Calculated properties

monoclinic Cu2BeSiTeSe3 [Pm, #6] / r²SCAN (remark: doubtful: it includes the strain energy of another functional's geometry) / energy difference ΔE with respect to the P1 arrangement having 67% dissimilar-atom pairs: 115.8 meV per atom
cubic Ag3Pt [Pm-3m, #221] / LDA / ΔH_f: 0.01 eV/atom
C10H14MgN4O8 [P-1], at 1 GPa / PET-MAD-S 1.6+D3(BJ) (machine-learned potential) / mean atomic volume: 8.6 Å^3/atom; vs experiment: C10H14MgN4O8 (P-1) at ambient pressure: volume = 9.69 Å³/atom (293 K, diffraction)
rhombohedral ZnO (zinc(II) oxide) [R3m, #160], -3% biaxial (10-10) strain at constant perpendicular cell length / PBEsol+D3 / effective mass of electrons: 0.16 m0; vs experiment: unstrained ZnO (wurtzite, P63mc): electron mass = 0.27 m_e
tetragonal InPu2Ge [P4/mmm, #123] / PET-OMat-S (machine-learned potential) (remark: not the ground state) / bulk elastic modulus: 52 GPa
cubic RhTlCs2Cl6 [Fm-3m, #225] / rSCAN / harmonic mean of the directional hole effective masses: 3.754 m0
orthorhombic tridymite (SiO2) [C2221], +2% uniaxial strain along [100], other dimensions held / Tersoff (force field) / elastic strain energy: 1.760 meV per atom / uniaxial tensile stress (negative in compression): 1.776 GPa
tetragonal NiGeOS [P4/nmm, #129] / r2SCAN+rVV10 / density of states N(E) averaged over approximately E_F ± 0.2 eV: 0.475 states/eV per atom
Ruddlesden-Popper ZrBa2O4 / PET-OMAD-S (machine-learned potential) / second-order elastic constant C44: 42.71 GPa / Poisson's ratio ν_H in the Hill approximation: 0.283 / longitudinal wave velocity of the polycrystalline aggregate: 5.500 km/s / transverse sound velocity v_t of the polycrystalline aggregate: 3.027 km/s / Debye temperature from elastic constants: 393.5 K
rhombohedral SnZrHfS6 [R-3, #148], cell parameters taken from HfZrSnSe6 / r2SCAN+D3(BJ) / computed minimum direct band gap: 0.992 eV
hexagonal ordered Cd0.5Zn0.5S0.5Se0.5 [P6_3mc, #186] / HSE / mean atomic volume: 24.3 Å^3/atom
tetragonal MgSnO3 (magnesium metastannate) [P4mm, #99] / r2SCAN+D3(BJ) (remark: doubtful) / harmonic mean of the directional hole effective masses: 2.494 m0
BeCdHgSe3 [P3m1], +1% biaxial strain in the (0001) plane, other dimensions held / ωB97X / computed minimum direct band gap: 5.553 eV
tetragonal PdRhFe [P4/nmm, #129] / r²SCAN / computed band gap E_g: 0.00 eV
cubic PtCoMnMg [F-43m, #216] / LDA / magnetization M: 1.02 μB/atom
Rh4Cu3Ag2 [Imm2] / r²SCAN / density of states N(E) averaged over approximately E_F ± 0.2 eV: 1.141 states/eV per atom
Ta2SnS4Se2 [P3m1] / rVV10 / density of states N(E) averaged over approximately E_F ± 0.2 eV: 0.816 states/eV per atom
orthorhombic Cu3NiCo [Imm2, #44] / EAM (force field) (remark: without LO-TO splitting) / highest optical phonon frequency at Γ: 287 1/cm
cubic Co4IrTa [F-43m, #216] / r²SCAN / density of states N(E) averaged over approximately E_F ± 0.2 eV: 0.932 states/eV per atom / spin polarization ratio near the Fermi energy: -57.91 % / maximum local spin moment: 1.928 μB
tetragonal PtCr [P4/mmm, #123], -3% [001] uniaxial strain / LDA / density of states N(E) averaged over approximately E_F ± 0.4 eV: 1.085 states/eV per atom / maximum local spin moment: 1.599 μB; vs experiment: unstrained PtCr (CuAu (L1_0) type, P4/mmm): ordered moment = 2.24 μB (for Cr, 298 K, neutron diffraction)
Ru3Ni2Co2 [R-3m] / GGA-PBEsol / density of states N(E) averaged over approximately E_F ± 0.2 eV: 1.282 states/eV per atom / spin polarization ratio near the Fermi energy: -43.07 % / maximum local spin moment: 1.571 μB
D022 niobium trialuminide, +2% biaxial (110) strain at constant perpendicular cell length / PET-OMAD-S (machine-learned potential) / elastic strain energy: 10.82 meV per atom / average in-plane stress (σ_xx + σ_yy)/2 (tensile > 0): 5.400 GPa
orthorhombic HgAg2Yb3Ge3 [Imm2, #44] / r²SCAN / mean atomic volume: 21.1 Å^3/atom
cubic AuAgTi6 [Pm-3, #200] / LDA (remark: doubtful: it includes the strain energy of another functional's geometry) / ΔH_f: -0.23 eV/atom
tetragonal Co2MgB2 [I4/mmm, #139] / GGA-PBEsol / bulk elastic modulus: 198 GPa
trigonal Ti2HfC2 [P3m1, #156] / GGA-PBEsol / ΔH_f: -0.73 eV/atom
tetragonal Au4Nb [I4/mmm, #139] / SevenNet-l3i5 (machine-learned potential) (remark: without LO-TO splitting) / highest optical phonon frequency at Γ: 204 1/cm
CdZn3SnO6 [R3m], +6.75% shear strain between [1-100] and [0001] / HSE / computed minimum direct band gap: 1.286 eV
Zn2CdS3 [Cmc21] / RS-DDH / computed band gap E_g: 3.12 eV
alpha-silver gallium oxide, +1.6% [0001] uniaxial strain / LAK / mean atomic volume: 12.7 Å^3/atom; vs experiment: unstrained AgGaO2 (Pna21): volume = 13.59 Å³/atom (293 K, diffraction)
tetragonal Mg2SnPb2Se5 [I4mm, #107] / N12 / harmonic mean of the directional hole effective masses: 0.221 m0
SrPtAl [P213] / PET-OMat-S (machine-learned potential) / longitudinal wave velocity of the polycrystalline aggregate: 3.432 km/s / transverse sound velocity v_t of the polycrystalline aggregate: 1.506 km/s / Debye temperature from elastic constants: 171.6 K